First-principles data

Within PBE, MgHg3 in Pm-3m is found to have a density of states within about 0.2 eV of the Fermi level of 0.349 states/eV per atom and a mean Fermi velocity of 11.51 10⁵ m/s.
O3-NaCrO2 in R-3m (-1% uniaxial strain along [1-100]) was studied in MACE-MPA-0+D3(BJ) (machine-learned potential) (remark: not the ground state; without LO-TO splitting), where its highest zone-center phonon frequency equals 518 cm⁻¹.
tetragonal pentamolybdenum trisilicide was studied in r2SCAN, where its volume equals 14.2 Å³ per atom. In the lab, Mo5Si3 (I4/mcm) shows a volume of 14.17 Å³/atom (diffraction).
Au3Pd2Cu2Al2 in P3m1 was studied in PBE (remark: doubtful: it includes the strain energy of another functional's geometry), where its formation energy equals -0.36 eV per atom.